Computed values

We ran DFT (PBEsol) on InGaAlN3 (space group Cmc21) and found that its a-axis lattice constant is 3.257 angstrom, its lattice parameter b is 17.07 angstrom, its c lattice constant is 5.308 angstrom, its crystal density is 5.707 g/cm³, its average distance from each atom to its closest neighbor is 1.936 angstrom and its minimum first-shell distance around In is 2.111 angstrom. When a two-dimensional (2D) nanosheet of Bi3Sb3SeS2Te6 (ε_biax = -1.6% in plane) is calculated with HSE06@PBE (remark: doubtful), the ionization potential (IP) is 4.82 eV. We ran PBE+D3(BJ) on KSr2AsBr2 (space group P-6m2) and found that its C13 is 12.31 GPa, its C33 is 55.05 GPa, its C44 is 14.07 GPa, its Poisson's ratio (Hill) is 0.275, its longitudinal wave velocity of the polycrystalline aggregate is 3.516 km/s and its isotropic aggregate VS is 1.959 km/s. When Ga2TeSe (space group P-6m2) (-1.6% uniaxial strain along [11-20]) is calculated with PBE+D3(BJ), the c lattice constant is 16.34 angstrom, the crystal density is 5.313 g/cm³, the average distance from each atom to its closest neighbor is 2.511 angstrom, the minimum first-shell distance around Ga is 2.437 angstrom, the longest Ga–X distance (X = first-shell neighbor) is 2.639 angstrom and the mean lateral strain ε_lat is 0.355 %. We ran EAM (force field) on Ag3Al5 (space group P4/mmm) (+3% isotropic strain within the (001) plane) and found that its cell volume per atom is 17.1 Å^3/atom. Experiment gives unstrained WC (P-6m2) a density of 15.6 g/cm³ (298 K). When tungsten carbide (space group P63mc) (-1% isotropic strain within the (0001) plane) is calculated with r2SCAN meta-GGA, the a-axis lattice constant is 3.128 angstrom, the c lattice constant is 11.88 angstrom, the crystal density is 12.92 g/cm³, the average distance from each atom to its closest neighbor is 1.998 angstrom, the minimum first-shell distance around C is 1.993 angstrom and the longest C–X distance (X = first-shell neighbor) is 2.056 angstrom. Measurements on CaSnO3 (perovskite, Pnma) at ambient pressure find an optical gap of 4.44 eV. When CaSnO3 (space group R3m) (at 16 GPa) is calculated with GW (G₀W₀@PBE), the calculated electronic band gap is 4.97 eV. We ran DFT (PBEsol) on ordered Cd0.25Hg0.25Zn0.5Se (space group P3m1) (+3% isotropic strain within the (0001) plane) (remark: doubtful: the gap is so narrow that the bands may be crossed or inverted) and found that its calculated electronic band gap is 0.12 eV. We ran DFT (PBEsol) on SrCd4S5 (space group R-3m) (1.5 GPa) and found that its relative volume change is -1.866 %. When MnZnS2 (space group Cm) (-1.5% isotropic strain within the (010) plane) is calculated with PET-OMat-S (machine-learned potential), the E(ε) − E(0) is 3.259 meV atom⁻¹ and the average in-plane stress (tensile positive) is -1.631 GPa. We ran LAK on ordered Hf0.5Ti0.5Ge (space group Pmma) (remark: doubtful: it includes the strain energy of another functional's geometry) and found that its formation energy from the elements is -0.34 eV per atom. When TaHf2WO8 (space group Cmm2) is calculated with DFT (PBE) (remark: doubtful: it includes the strain energy of another functional's geometry), the formation energy from the elements is -2.76 eV per atom. We ran MACE-MPA-0 (machine-learned potential) on a sheet of CaH2O2 (+3% biaxial strain in its plane) and found that its E(ε) − E(0) is 7.099 meV atom⁻¹ and its average in-plane stress σ2D (+ tensile, − compressive) is 1.595 N/m. We ran AM05 on Cr3PO7 (space group R3m) and found that its magnetization M is 0.82 μ_B/atom. Measurements on BiFeO3 (R3c) find an ordered moment of 3.9 μB (for Fe, give or take 0.2, including the spin that spreads onto neighbouring oxygen, at 5 K, by inelastic neutron scattering, on a single crystal). We ran r2SCAN meta-GGA on BFO (space group P4mm) and found that its maximum site-projected spin moment is 3.937 μB. We ran revPBE+D3(BJ) on ordered GaSb0.75As0.25 (space group P-43m) (remark: doubtful: it includes the strain energy of another functional's geometry) and found that its formation energy from the elements is -0.12 eV per atom.